Simulation summary

4H-SnS2 (space group P63mc) was studied in hybrid DFT (HSE06), where its computed band gap equals 1.9 eV. In the lab, it shows a band gap of 2.22 eV (4-layer polytype, optical absorption).
Within MACE-MPA-0 (machine-learned potential), Li6CdIn5 (space group P3m1) (-0.8% biaxial strain in the (0001) plane) is found to have a cell volume per atom of 20 Å^3/atom.
A sheet of TiZrSe4 was studied in hybrid DFT (HSE06) (remark: doubtful: the step to a band edge, which was taken from another method's bands, may not hold here), where its computed band gap equals 0.3 eV.
NaBeSb (space group P63/mmc) was studied in GW (G0W0 from PBE), where its computed direct band gap equals 2.157 eV.
AlAs was studied in DFT-PBEsol, where its cell volume per atom equals 23 Å^3/atom. Experimentally, it has a volume of 22.67 Å³/atom (diffraction).
Within MACE-MPA-0 (machine-learned potential), ordered In1.5Ga0.5O3 (space group R3) is found to have a cell volume per atom of 12 Å^3/atom.
Within DFT-PBEsol, Pb2HfSnO6 (space group Pmm2) (+2.4% biaxial strain in the (001) plane) is found to have a cell volume per atom of 14 Å^3/atom.
Within DFT (r2SCAN), ordered Mg0.5Zn0.5O (space group R3m) (at 6 GPa) is found to have a hole conductivity effective mass (directional harmonic mean) of 0.928 m_e.